Calculated properties

Li9NS3 in Pm-3m, neutral Li vacancy (8-fold site), 52-atom cell / HSE06 hybrid DFT / computed maximum gap around the Fermi energy: 3.575 eV / computed energy gap between occupied and unoccupied states: 0.000 eV
KCaCl3 in Cmcm, neutral calcium vacancy, 30-atom cell / DFT-LDA (remark: doubtful: the cell, or its vacuum, may be too small for this result) / computed maximum gap around the Fermi energy: 4.335 eV / computed energy gap between occupied and unoccupied states: 0.305 eV
In3Ga5Se5S3 in P3m1, neutral S-on-Se antisite (site 2 of 5), 64-atom cell / r2SCAN+D4 / computed maximum gap around the Fermi energy: 1.244 eV / computed energy gap between occupied and unoccupied states: 1.244 eV
ScZn2SbO6 in R3, neutral zinc vacancy (site 2 of 2), 40-atom cell / RS-DDH / computed maximum gap around the Fermi energy: 3.862 eV / net spin magnetisation per cell: 2 μB / maximum atom-resolved spin moment: 0.260 μB
Sn6SiO8 in I-4m2, Re substituting for Sn, 1 in 12 / vdW-DF2 (remark: doubtful) / computed maximum gap around the Fermi energy: 0.484 eV
AgHg2BS4 in Pmn21, thallium incorporated on the mercury sublattice, 1 in 8 / HSE06 hybrid DFT / computed maximum gap around the Fermi energy: 0.553 eV / computed energy gap between occupied and unoccupied states: 0.171 eV / net spin magnetisation per cell: 1 μB / maximum atom-resolved spin moment: 0.197 μB
Cd4Zn2Se3Te3 in P3m1 / HSE06 hybrid DFT / computed maximum gap around the Fermi energy: 1.166 eV / computed energy gap between occupied and unoccupied states: 1.166 eV
Cs5Nb2S4Cl9 in Immm, I substituting for Cl (site 2 of 3), 1 in 18 / r2SCAN meta-GGA / computed maximum gap around the Fermi energy: 1.953 eV / computed energy gap between occupied and unoccupied states: 1.953 eV
B3 BeS / HSE06 hybrid DFT / computed maximum gap around the Fermi energy: 4.070 eV / computed energy gap between occupied and unoccupied states: 4.070 eV [experimental value: band gap = 5.5 eV]
Cd5Zn2STe6 in P1, neutral sulfur antisite on the tellurium site (site 1 of 6), 28-atom cell / GW (G0W0 from r2SCAN) / computed maximum gap around the Fermi energy: 1.423 eV / computed energy gap between occupied and unoccupied states: 1.423 eV
MgCd2Zn3Se6 in P3m1, neutral Mg-on-Cd antisite (site 1 of 2), 36-atom cell / DD-RSH-CAM / computed maximum gap around the Fermi energy: 2.445 eV / computed energy gap between occupied and unoccupied states: 2.445 eV
CdZn2S2Se in Cm, neutral selenium self-interstitial, 36-atom cell / HISS / computed maximum gap around the Fermi energy: 2.415 eV / computed energy gap between occupied and unoccupied states: 2.415 eV
InAl3P4 in R3m, thallium incorporated on the indium sublattice, 1 in 4 / DD-r2SCANH / computed maximum gap around the Fermi energy: 1.964 eV / computed energy gap between occupied and unoccupied states: 1.964 eV
KGaSb4 in Pnma / DFT (PBEsol) / computed maximum gap around the Fermi energy: 0.236 eV / computed energy gap between occupied and unoccupied states: 0.236 eV
Ga2S2Te in I41md, hafnium incorporated on the gallium sublattice, 1 in 16 / HSE06 hybrid DFT / computed maximum gap around the Fermi energy: 1.959 eV / computed energy gap between occupied and unoccupied states: 0.698 eV / net spin magnetisation per cell: 1 μB / maximum atom-resolved spin moment: 0.408 μB
BaAgBiS3 in P21/m, neutral barium antisite on the bismuth site, 24-atom cell / DD-r2SCANH (remark: doubtful: a missing or small moment may come from starting with too little spin, or none) / computed maximum gap around the Fermi energy: 2.036 eV / net spin magnetisation per cell: 0.000 μB / maximum atom-resolved spin moment: 0.000 μB
Cd2MnSbO6 in C2/m, mercury incorporated on the cadmium sublattice, 1 in 8 / M08-SO (remark: not the ground state) / computed maximum gap around the Fermi energy: 5.823 eV / computed energy gap between occupied and unoccupied states: 5.823 eV / net spin magnetisation per cell: 16 μB / maximum atom-resolved spin moment: 3.962 μB
Mg2ZrO4 in Fd-3m, neutral Mg vacancy, 28-atom cell / r2SCAN0 / computed maximum gap around the Fermi energy: 4.130 eV / computed energy gap between occupied and unoccupied states: 1.827 eV / net spin magnetisation per cell: 2 μB / maximum atom-resolved spin moment: 0.482 μB
SnGa4O7 in Pmn21, germanium incorporated on the tin sublattice, 1 in 4 / HISS / computed maximum gap around the Fermi energy: 4.566 eV / computed energy gap between occupied and unoccupied states: 4.566 eV
scheelite-type SrCrO4, vanadium incorporated on the chromium sublattice, 12.5% V / r2SCAN meta-GGA / computed maximum gap around the Fermi energy: 2.388 eV / computed energy gap between occupied and unoccupied states: 0.173 eV [experimental value: undoped SrCrO4 (P21/c): band gap = 2.44 eV]
Zn2CrAl3O8 in R-3m, neutral oxygen self-interstitial, 28-atom cell / HSE06 hybrid DFT / computed maximum gap around the Fermi energy: 4.963 eV / computed energy gap between occupied and unoccupied states: 4.963 eV / net spin magnetisation per cell: 6 μB / maximum atom-resolved spin moment: 2.558 μB
SrY2O4 in Cmcm, barium incorporated on the strontium sublattice, 1 in 4 / HSE06 hybrid DFT / computed maximum gap around the Fermi energy: 4.636 eV / computed energy gap between occupied and unoccupied states: 4.636 eV [experimental value: undoped SrY2O4 (Pnma): band gap = 6.1 eV (vacuum-ultraviolet reflectance)]
ZrSe2Br2 in C2/m / evGW@r2SCAN / computed maximum gap around the Fermi energy: 2.645 eV / computed energy gap between occupied and unoccupied states: 2.645 eV
Rb3MgH5 in I4/mcm, K substituting for Rb (8-fold site), 1 in 12 / SCAN+rVV10 / computed maximum gap around the Fermi energy: 3.396 eV / computed energy gap between occupied and unoccupied states: 3.396 eV